Computed values

crystal, space group, case, functional, remark, result, measured
cubic BaSrHfTiO₆, F-43m, "biaxial ε∥ = -1.5%, (001) plane", mBJ, -, calculated lowest direct bandgap 3.626 eV, -
C1b MnPtSn, -, -, SevenNet-0 (machine-learned potential), -, volume 20.1 Å^3/atom, volume = 20.48 Å³/atom (diffraction)
MgSnSi2O7, C2, +3.38% shear strain between [001] and [010], PBE, -, E(ε) − E(0) 4.049 meV atom⁻¹; shear stress component 3.296 GPa, -
cubic K₃MoBr₆, Fm-3m, -, LAK, -, magnetic moment per atom 0.30 Bohr magnetons per atom, -
ZrPtS2Se2, -, "sheet, +4.5% uniaxial strain along a shortest lattice vector", PBEsol, -, calculated lowest direct bandgap 1.087 eV, -
rhombohedral MgZnHf₂O₆, R3, -, SevenNet-l3i5 (machine-learned potential), -, Voigt–Reuss–Hill shear modulus 48.26 GPa; E_Hill 130.0 GPa; C11 267.8 GPa; C12 134.7 GPa; C13 77.81 GPa; C33 193.4 GPa, -
rhombohedral ordered In₀.₅Ga₀.₅Se, R3m, -, rev-vdW-DF2, -, volume 27.2 Å^3/atom, -
orthorhombic Li₄CaB₂O₆, Pnnm, -, PET-MAD-S 1.6 (machine-learned potential), -, volume 9.9 Å^3/atom, -
Cu3In2AlO6, P-3m1, -, PBEsol, doubtful, harmonic average of the effective mass of holes over crystal directions 2.295 m_0, -
CuAu-ordered GaP₀.₅As₀.₅, -, -, PBE, -, volume 22.6 Å^3/atom, -
tetragonal HfZr₂O₆, I4/mmm, -, PBE, doubtful, harmonic average of the effective mass of holes over crystal directions 0.718 m_0, -
trigonal Pd₂CuIn, P3m1, -, PBEsol, -, calculated density 10.28 g cm⁻³; mean NN distance 2.665 Å; cell parameter a 2.899 Å; unit-cell edge length c 26.06 Å; average Pd-site bond length (12 nearest neighbors) 2.793 Å, -